DFT results

When BN (hexagonal (layered), P63/mmc) is measured, the smallest direct gap is 6.42 eV (film, 300 K, photocurrent excitation spectroscopy). When h-BN [P63/mmc] (+1.2% strain applied along the [1-100] axis) is calculated with B3PW91, the calculated smallest direct gap is 6.261 eV. When NaBrF2 [P63/mmc] (at 8 GPa) is calculated with DFT-HSE06, the lowest optical phonon at the zone centre (negative if imaginary) is -67.32 cm⁻¹. When orthorhombic Pd3CoSi8 [Cmmm] is calculated with DFT-HSE06, the density of states within about 0.4 eV of the Fermi level is 0.165 states/eV per atom, the shear modulus (Hill average) is 31.72 GPa, the Young's modulus (Hill average) is 89.08 GPa, the Poisson's ratio (Hill average) is 0.404, the longitudinal speed of sound in a polycrystal is 5.908 km/s and the transverse speed of sound in a polycrystal is 2.369 km/s. We ran DFT-PBEsol on tetragonal ordered In0.25Al0.75P0.5As0.5 [P-4m2] and found that its volume is 22.8 Å³/atom. When monoclinic AuAgZn8 [P2/m] is calculated with DFT-r2SCAN, the density is 9.143 g/cm³, the mean distance to the nearest neighbour is 2.645 Å, the lattice constant a is 4.798 Å, the lattice constant b is 2.880 Å, the lattice constant c is 11.03 Å and the β of the conventional cell is 99.52 °. We ran mBEEF on tetragonal Sn2Ru2LaSc [P4mm] and found that its density of states within about 0.2 eV of the Fermi level is 0.552 states/eV per atom. When monoclinic PtNiTa10 [C2/m] is calculated with SG4 (remark: doubtful: the cell and its end members may not have kept one structure), the energy of mixing from Ta5Pt and Ta5Ni in the Cmmm structure is -1.026 meV/atom. When RaPbSe2 [R-3m] is calculated with DFT-PBEsol, the lowest optical phonon at the zone centre (negative if imaginary) is 40.41 cm⁻¹, the mean electronic relative permittivity is 8.823 and the long-wavelength refractive index (mean over directions) is 2.970. When In4S4TeSe [Imm2] is calculated with HISS, the calculated band gap is 2.79 eV. We ran vdW-DF-cx on tetragonal Al4Rh3Ru [P4/mmm] (in the unit cell of RuCo3Al4) and found that its density of states within about 0.2 eV of the Fermi level is 0.196 states/eV per atom. We ran DFT-PBEsol on rhombohedral MoZrHfN2 [R3m] and found that its lowest optical phonon at the zone centre (negative if imaginary) is 84.85 cm⁻¹, its resistivity from phonons at 300 K (in the basal plane) is 50.22 μΩ cm, its resistivity from phonons at 300 K (along c) is 33.47 μΩ cm, its electron-phonon coupling constant λ is 0.879 and its electrons' mean free path at 300 K is 2.869 nm. We ran DFT-r2SCAN on tetragonal PdTiZr [P4/nmm] and found that its density of states within about 0.2 eV of the Fermi level is 0.796 states/eV per atom, its Drude plasma energy (mean over directions) is 4.052 eV, its Drude plasma energy (in the basal plane) is 4.338 eV, its Drude plasma energy (along c) is 3.408 eV, its resistivity times mean free path, ρλ (mean over directions) is 12.77 10⁻¹⁶ Ω m² and its resistivity times mean free path, ρλ (in the basal plane) is 11.71 10⁻¹⁶ Ω m².